Calculations on BaSrAu2P2 (P-3m1) with PET-OMAD-S (machine-learned potential) (remark: without LO-TO splitting) yield a highest phonon wavenumber at q = 0 (without LO–TO splitting) of 221 1/cm.
Calculations on Tl3BiSe3 (R3m) with DFT (PBEsol) (remark: doubtful) yield a static dielectric constant ε0 of 30.8.
Calculations on CaAuAs (P-6m2) with DFT (PBEsol) yield a mass density of 7.770 g/cm^3, an average nearest-neighbor distance of 2.746 angstrom, an a of 4.333 angstrom, a c lattice constant of 4.100 angstrom and a shortest interatomic distance involving Au of 2.502 angstrom.
Calculations on Ti4MoWC4 (Pm) with DFT (r2SCAN) yield an enthalpy of formation of -0.77 eV per atom.
Calculations on NaRhTe2 (P-3m1) with DFT (r2SCAN) yield an enthalpy of formation of -0.71 eV per atom.
With SOGGA, we obtain for Y3Au2 (Cmmm) (using the Y3Cu2 cell parameters) a N(E) within ~0.2 eV of EF of 0.962 states/eV per atom.
With MACE-MPA-0 (machine-learned potential), we obtain for ScAl2N3 (P-6m2) (under uniaxial strain of +1.5% in the [1-100] direction, other dimensions fixed) a strain energy of 2.219 meV atom⁻¹ and an applied uniaxial stress (σ > 0 for tension) of 4.167 GPa.
Calculations on In2GaAlO6 (P-6m2) with DFT (r2SCAN) yield an enthalpy of formation of -2.29 eV per atom.
Calculations on AuInTe4 (C2/m) (-1.5% biaxial strain in the (001) plane) with v2-sregTM yield a N(E) within ~0.2 eV of EF of 0.473 states/eV per atom.
Calculations on layered LiCoO2 with PET-MAD-S 1.6+D3(BJ) (machine-learned potential) yield a volume per atom of 7.9 Å^3/atom. In the lab, LiCoO2 (R-3m) shows a volume of 8.04 Å³/atom (298 K, diffraction).
With HSE06+D3(BJ), we obtain for 3R-MoSSe (R3m) a theoretical direct gap Eg,dir of 2.039 eV.
Calculations on Cu2HgGeS2Te2 (C2) (+2% isotropic strain within the (010) plane) with hybrid DFT (HSE06) yield a volume per atom of 24.6 Å^3/atom.